Comparing methods with experiment: lattice constant a

FeRh2S4 (Fd-3m). Calculations give 9.601 Å with r2SCAN. Experiment gives 9.902 Å (experimental value quoted from ICSD 174045).

Cs2O (R-3m). Calculations give 4.264 Å with PBE. Experiment gives 4.269 Å (anti-CdCl2 type), 4.256 Å (anti-CdCl2 type, single crystal, single-crystal X-ray diffraction), 4.28 Å (C19 (CdCl2 type)) and 4.25 Å (anti-CdCl2 type).

shandite-type Co3InSnS2. Calculations give 5.216 Å with PBEsol and 5.304 Å with PBE. In the lab it is 5.32 Å (rhombohedral) and 5.319 Å (rhombohedral).

Li2AgPb (F-43m). Calculations give 6.739 Å with PBE and 6.628 Å with PBEsol. Measurements give 6.678 Å (Li2EX series).